With rVV10, we obtain for rhombohedral ordered Ge₀.₅Si₀.₅CrSe₃ (R3) a K0 of 38 GPa.
Calculations on FeIn2S4 (Fd-3m) with GGA-PBEsol yield a K0 of 80 GPa.
Calculations on Ba2BiTaO6 (C2/m) with MACE-MPA-0 (machine-learned potential) yield a K0 of 129 GPa.
Calculations on tetragonal ordered AlP₀.₆As₀.₄ (I-4m2) with GGA-PBE yield a K0 of 76 GPa.
With DFT-LDA, we obtain for rhombohedral ordered Ga₀.₅Al₀.₅Sb (R3m) a K0 of 56 GPa.
With SevenNet-0 (machine-learned potential), we obtain for C15 ZrFe₂ (Fd-3m) a K0 of 147 GPa. Experimentally, it has a bulk modulus of 148.2 GPa (longitudinal and transverse sound velocities).
With GGA-PBEsol, we obtain for trigonal PdNi₂ (P-3m1) a K0 of 212 GPa.
Calculations on tetragonal Pb₂GaNbO₆ (P4/mmm) with MACE-MPA-0 (machine-learned potential) yield a K0 of 160 GPa.